Simulation summary

HSE predicts that Ba3WO6 [R-3] has a high-frequency dielectric constant of 3.63, a refractive index of 1.90, a refractive index anisotropy (Δn) of 0.040, a reflectance R (hν < Eg) of 0.097 and an electronic polarizability volume of 20.6 Å³ per formula unit.
r2SCAN and HSE06 predicts that pyrochlore Cd2Os2O7 has a high-frequency dielectric constant of 8.21, a lattice contribution to the static dielectric constant of 14.9, a refractive index of 2.87, a refractive index anisotropy (Δn) of 0.000, a reflectance R (hν < Eg) of 0.233 and an electronic polarizability volume of 22.3 Å³ per formula unit.
HSE gives KCuC2 [P42/mmc] a high-frequency dielectric constant of 3.24, a refractive index of 1.80, a refractive index anisotropy (Δn) of 0.255, a reflectance R (hν < Eg) of 0.082 and an electronic polarizability volume of 9.18 Å³ per formula unit.
r²SCAN gives tuite (Ca3(PO4)2) (remark: has imaginary modes) a high-frequency dielectric constant of 3.03, a refractive index of 1.74, a refractive index anisotropy (Δn) of 0.021, a reflectance R (hν < Eg) of 0.073, an electronic polarizability volume of 14.3 Å³ per formula unit and a highest longitudinal-optic (LO) polar mode frequency of 1195 1/cm. When Ca3(PO4)2 (R-3m) is measured, the refractive index is 1.701 (at 589 nm, in the basal plane, immersion method). When Ca3(PO4)2 (α, P21/c) is measured, the size of the birefringence is 0.003.
r2SCAN and r2SCAN+rVV10 predicts that CdIn2Se4 [I-42m] has a high-frequency dielectric constant of 6.80, a lattice contribution to the static dielectric constant of 3.51, a refractive index of 2.61, a refractive index anisotropy (Δn) of 0.042, a reflectance R (hν < Eg) of 0.199 and an electronic polarizability volume of 31.2 Å³ per formula unit.
HSE gives InMoO4F [C2/m] a high-frequency dielectric constant of 2.82, a refractive index of 1.68, a refractive index anisotropy (Δn) of 0.072, a reflectance R (hν < Eg) of 0.064 and an electronic polarizability volume of 10.8 Å³ per formula unit.
HSE predicts that α-NaNH2 has a high-frequency dielectric constant of 2.29, a refractive index of 1.51, a refractive index anisotropy (Δn) of 0.100, a reflectance R (hν < Eg) of 0.042 and an electronic polarizability volume of 3.24 Å³ per formula unit.
r2SCAN and r2SCAN+rVV10 predicts that BaSnOTe [Pnma] has a high-frequency dielectric constant of 9.30, a lattice contribution to the static dielectric constant of 23.4, a refractive index of 3.05, a refractive index anisotropy (Δn) of 1.107, a reflectance R (hν < Eg) of 0.256 and an electronic polarizability volume of 19.5 Å³ per formula unit.
r²SCAN gives PbZr3O7 [P21/m] (remark: has imaginary modes) a high-frequency dielectric constant of 4.52, a refractive index of 2.13, a refractive index anisotropy (Δn) of 0.038, a reflectance R (hν < Eg) of 0.130, an electronic polarizability volume of 21.0 Å³ per formula unit and a highest longitudinal-optic (LO) polar mode frequency of 867 1/cm.
r²SCAN predicts that KLi3GeO4 [P-1] has a high-frequency dielectric constant of 2.76, a lattice contribution to the static dielectric constant of 5.03, a refractive index of 1.66, a refractive index anisotropy (Δn) of 0.011, a reflectance R (hν < Eg) of 0.062 and an electronic polarizability volume of 9.03 Å³ per formula unit.
r2SCAN and r2SCAN+rVV10 gives GeS [P4/nmm] (remark: has imaginary modes) a high-frequency dielectric constant of 22.5, a refractive index of 4.74, a refractive index anisotropy (Δn) of 1.850, a reflectance R (hν < Eg) of 0.425, an electronic polarizability volume of 8.66 Å³ per formula unit and a highest longitudinal-optic (LO) polar mode frequency of 309 1/cm. Experimentally, GeS (Pnma) has an electronic permittivity of 14.8 (along c) and a refractive index of 3.48 (at 589 nm).
HSE gives BaCu2SnTe4 [I222] a high-frequency dielectric constant of 8.22, a refractive index of 2.87, a refractive index anisotropy (Δn) of 0.368, a reflectance R (hν < Eg) of 0.233 and an electronic polarizability volume of 43.8 Å³ per formula unit.
r2SCAN and r2SCAN+rVV10 predicts that MgHgSe2 [Pna21] has a high-frequency dielectric constant of 6.34, a lattice contribution to the static dielectric constant of 5.63, a refractive index of 2.52, a refractive index anisotropy (Δn) of 0.031, a reflectance R (hν < Eg) of 0.186 and an electronic polarizability volume of 16.8 Å³ per formula unit.
r²SCAN predicts that BaSrCaMgSi2O8 [P3m1] (remark: has imaginary modes) has a high-frequency dielectric constant of 3.16, a refractive index of 1.78, a refractive index anisotropy (Δn) of 0.044, a reflectance R (hν < Eg) of 0.078, an electronic polarizability volume of 17.8 Å³ per formula unit and a highest longitudinal-optic (LO) polar mode frequency of 1087 1/cm.
r²SCAN gives BaSrCaWO6 [Cm] (remark: has imaginary modes) a high-frequency dielectric constant of 4.08, a refractive index of 2.02, a refractive index anisotropy (Δn) of 0.005, a reflectance R (hν < Eg) of 0.114, an electronic polarizability volume of 17.4 Å³ per formula unit and a highest longitudinal-optic (LO) polar mode frequency of 825 1/cm.
HSE predicts that Ba5SnS6 [C2/m] has a high-frequency dielectric constant of 5.11, a refractive index of 2.26, a refractive index anisotropy (Δn) of 0.006, a reflectance R (hν < Eg) of 0.149 and an electronic polarizability volume of 51.8 Å³ per formula unit.